AlPd3Pt4 (#69) by PBEsol+DMFT => computed energy band gap 0.00 eV
ScMnSi, (100) film, about 8 Å thick (on the ordered crystal's own axes) by HSE06 => computed energy band gap 0.00 eV
PtSbAs (#198) by GW (G0W0 from r2SCAN) => computed energy band gap 0.57 eV
Ca, thin film exposing the (0001) face, with a thickness of about 13 Å by HISS+SOC => computed energy band gap 0.00 eV
Ni2AsSe2 (#194), nanosheet, 2-layer slab by SCAN+rVV10 => computed energy band gap 0.00 eV
Sc2Hf2Co3 (R-3m), (0001) surface, 14.0 Å film by HSE06 => computed energy band gap 0.00 eV
In (#176), (10-11) facet, 8.2 Å thick layer by BLYP => computed energy band gap 0.00 eV; vs lab value: bulk In (phase not stated): band gap 0 eV (a metal, no gap)
CuRhScSi2 (#119), (100) facet, 3.8 Å thick layer by HSE06 => computed energy band gap 0.00 eV
Ge3N4, thin film exposing the (0001) face, t ≈ 8 Å, outermost N atoms replaced with As by r2SCAN => computed energy band gap 1.24 eV
PtTa (#51), (110) facet, 9.5 Å thick layer by r2SCAN => computed energy band gap 0.00 eV; vs lab value: bulk PtTa (phase not stated): band gap 0 eV (a metal, no gap)
In5Ti2Zr (#139), (100) facet, 8.5 Å thick layer by r2SCAN => computed energy band gap 0.00 eV
ordered MoS1.5Te0.5 (#12), nanosheet, 2-layer slab by HSE12s => computed energy band gap 1.65 eV
Ni5Mg, thin film exposing the (010) face, t ≈ 11 Å, outermost Ni atoms replaced with Pt by mBEEF => computed energy band gap 0.00 eV
Zr3TaW8 (P3m1) by r2SCAN => computed energy band gap 0.00 eV
In3Rh2Sc3 (#189), (10-10) facet, 19.2 Å thick layer by LDA => computed energy band gap 0.00 eV
Sc4PdIn3, (110) film, about 9 Å thick (on the ordered crystal's own axes), with Tl for the outermost In by PBEsol => computed energy band gap 0.00 eV
PdBaSb2 (#63) by r2SCAN-L => computed energy band gap 0.00 eV
BiAuSr (#187), (11-20) facet, 11.9 Å thick layer by HSE06 => computed energy band gap 0.00 eV
BiRb3S4 (#217) by r2SCAN => computed energy band gap 1.62 eV
Sc4ZnC2Bi (#187), (11-20) facet, 6.7 Å thick layer by HSE06 => computed energy band gap 0.00 eV
Ag2Pd3Y3 (#193), (10-11) facet, 8.8 Å thick layer by HSE06 => computed energy band gap 0.00 eV
Rh5NbMg4 (#123) by rev-vdW-DF2 => computed energy band gap 0.00 eV
RhLaGe2 (#63), (001) facet, 6.5 Å thick layer by HSE06 => computed energy band gap 0.00 eV
NiRb2Sb2 (#63), (100) facet, 7.3 Å thick layer by HSE06 => computed energy band gap 1.37 eV
ZnCd2SeTe2 (#8), (010) facet, 6.6 Å thick layer by HSE03 => computed energy band gap 2.21 eV
Ga5NP3As (#160), (11-20) facet, 5.6 Å thick layer by HSE06 => computed energy band gap 1.20 eV
Sr5CaZn4 (P4/mmm), (110) surface, 5.4 Å film by PBEsol => computed energy band gap 0.00 eV
Sn3CuAu3 (#148) by HSE06 => computed energy band gap 0.00 eV
Hf2TiPd2Ni2As4 (Pm) by r2SCAN => computed energy band gap 0.00 eV
Ag5HfMg4 (#123), (101) facet, 9.4 Å thick layer by WC => computed energy band gap 0.00 eV
AlAgSe2 (#166) by HSE06 => computed energy band gap 1.81 eV; vs lab value: AlAgSe2 (I-42d): band gap 2.55 eV
Ta2S3 (P21/m), (110) surface, 8.6 Å film by r2SCAN+SOC => computed energy band gap 0.27 eV